C6H6AgLiN4 (P21/c): theory against experiment

Volume
- calculated, r²SCAN+rVV10: 12.3 Å³/atom
- lab: 14.04 Å³/atom (200 K, diffraction)